Computed values

compound	space group	system	method	result	measured
LiSc(CN2)2	#10	-	r²SCAN+rVV10	static dielectric constant ε0 14.9	-
Mo5GeB2	I4/mcm	-	time-dependent r²SCAN	energy of the dominant peak in the electron energy-loss spectrum from time-dependent DFT 24.2 eV	-
KSnAs	#186	temperature: 600, doping: 20	r²SCAN's bands with HSE06's correction to the gap (with spin-orbit coupling)	computed band gap (+) or band overlap (−) with spin–orbit coupling 0.87 eV	-
SbBr3	P212121	-	r²SCAN+D3	mean atomic volume 34.2 Å³/atom	volume = 34.39 Å³/atom (diffraction)
Y2Pt	#62	wavelength: 633, thickness: 10	r²SCAN, for the best-conducting or the mean polarisation	lowest plasmon resonance energy (max-conductivity or avg. polarization) 13.46 eV	-
Pb2DyTaO6	R3	-	r²SCAN, at 0 K, by one route	Ps 62.7 μC cm⁻²	-
cesium magnesium triiodide (CsMgI3)	#194	-	r²SCAN+rVV10	me* 0.54 m0	-
TaMo	#129	-	PBEsol	electron-phonon resistivity at 300 K along the direction of highest conductivity 5.66 μΩ-cm; electrical resistivity anisotropy ratio (max/min) 1.71; square-wire resistivity ρ (w = 8 nm, T = 300 K) 13.8 μΩ-cm	-
cesium lead fluorocarbonate (CsPb(CO3)F)	#187	-	r2SCAN	calculated density 5.50 g/cm3; energy relative to the most stable decomposition products -35 meV per atom; cohesive energy 4.86 eV atom⁻¹	-
sodium metathioantimonite (NaSbS2)	#166	-	optB86b-vdW	calculated density 3.82 g/cm3	NaSbS2 (β, NaCl type, high-temperature modification, Fm-3m): density = 3.54 g/cm³ (directly measured, not X-ray density)
AgLuS2	#166	-	r²SCAN+rVV10	heat of formation -1.50 eV atom⁻¹	-
Sr2Pd2SiP	#187	wavelength: 633, thickness: 10	r²SCAN, for the best-conducting or the mean polarisation	lowest plasmon resonance energy (max-conductivity or avg. polarization) 3.55 eV	-